trigonal Bi2SbSe3 (space group P-3m1, trigonal) was studied in DFT (PBEsol), where its density of states within about 0.4 eV of the Fermi level equals 0.495 states/eV per atom.
Within DFT (PBE), tetragonal ordered Si0.25Ge0.75 (space group P-4m2, tetragonal) is found to have an elastic Debye temperature of 392.1 K.
Within r2SCAN+D3(BJ), an atomically thin sheet of monoclinic ordered SnS0.5Se1.5 (space group P21/m, monoclinic) (1 layer thick) is found to have a formation energy of -0.39 eV per atom.
A (10-10) slab of rhombohedral NiCo (space group R-3m, rhombohedral) (3.5 Å slab) was studied in optB88-vdW, where its work function equals 4.46 eV.
Within SevenNet-l3i5 (machine-learned potential), the neutral point defect V_O (3-fold site) in tetragonal ordered Sn0.5Si0.5O2 (space group P-421m, tetragonal) (24-atom supercell, elemental reference states) is found to have a formation energy of 3.79 eV.
As measured, GaAlO3 (alloy, R-3c) has a band gap of 6.45 eV (film, XPS energy-loss onset). Within PBE+D3, the (11-20) surface of GaAlO3 (space group R3c) (4.9 Å film) is found to have a computed smallest direct gap of 1.890 eV.
monoclinic TiSc2SiO7 (space group Cm, monoclinic) was studied in DFT (PBEsol), where its energy of mixing from Sc2Si2O7 and Sc2Ti2O7 in the C2/m structure equals 6.398 meV/atom.
A neutral As-on-Tl antisite in Tl3AsSe3 (space group R3m) (28-atom cell) was studied in PBE0, where its computed gap between filled and empty levels equals 1.333 eV.
A (001) slab of α-zirconium monosilicide (5.3 Å slab) was studied in DFT (PBEsol), where its work function equals 4.04 eV.
orthorhombic Ga2In2AsN3 (space group Fmm2, orthorhombic) was studied in DFT (PBE), where its formation energy equals -0.10 eV per atom.
A (111) slab of L12 FeNi3 (space group Pm-3m, cubic) (10.2 Å slab) was studied in MACE-MPA-0 (machine-learned potential), where its surface energy equals 2.30 J/m².
Within DFT (r2SCAN), a thin (010)-oriented layer of titanium monosilicide (thickness ≈ 9 Å, C substituted for the outermost Si) is found to have a computed band gap of 0.00 eV.
A (010) slab of orthorhombic TiGeO4 (space group Cmmm, orthorhombic) (9.6 Å slab) was studied in DFT (PBEsol), where its electron affinity equals 6.70 eV.
Within DFT (PBE), a (10-10) film of CrFe2 (about 10 Å thick ({211} on the underlying cubic axes), with Mn for the outermost Fe) (remark: doubtful) is found to have a magnetic moment of 1.28 μB per atom.
A (100) slab of monoclinic Co2Ru (space group C2/m, monoclinic) (9.0 Å slab) was studied in DFT (LDA) (remark: doubtful: it includes the strain energy of another functional's geometry), where its surface energy equals 3.26 J/m².
A (10-10) slab of trigonal ZnMg2O3 (space group P-3m1, trigonal) (7.8 Å slab) was studied in hybrid DFT (HSE06), where its computed band gap equals 1.17 eV.
A neutral Cu interstitial in Mg3Sb2 (space group P-3m1) (under -1.5% of biaxial strain in the (0001) plane, 45-atom cell) was studied in DFT (PBEsol), where its computed gap between filled and empty levels equals 0.000 eV.
Within DFT (PBE), a neutral Te vacancy (next to 3 Bi and 3 Ge) in a sheet of GeBiSbTe4 (28-atom cell) is found to have a computed widest gap near the Fermi level of 0.302 eV and a computed gap between filled and empty levels of 0.056 eV.
Within DFT (PBE), NiCuAl2 (space group P4/mmm) is found to have a lowest optical phonon at the zone centre (negative if imaginary) of 144.0 cm⁻¹.
tetragonal Al2InN2As (space group I-4m2, tetragonal) was studied in DFT (LDA), where its lattice constant a equals 3.469 Å and its lattice constant c equals 15.18 Å.
Within DFT (PBEsol), a (11-20) slab of trigonal GePb3C3Sn (space group P3m1, trigonal) (5.9 Å slab) is found to have a density of states within about 0.2 eV of the Fermi level of 0.377 states/eV per atom.
In experiments on MgGeO3 (C2/c), the volume is 10.88 Å³/atom (293 K, diffraction). monoclinic magnesium metagermanate (space group C2/m, monoclinic) was studied in MACE-MPA-0 (machine-learned potential), where its volume equals 10.5 Å³ per atom.
A neutral O vacancy (next to 1 Sc, 1 Ta and 1 Y) in YScTa2O8 (space group P2) (24-atom cell, from the pure elements) was studied in DFT (PBE) (remark: doubtful: it includes the strain energy of another functional's geometry), where its formation energy equals 6.76 eV.
The point defect Pb_In in indium antimonide (sublattice concentration 1/16) was studied in DFT (r2SCAN), where its lattice constant a equals 6.587 Å, its mean distance from the doped site to its 4 nearest neighbours equals 2.981 Å and its change in volume per atom equals 1.341 %.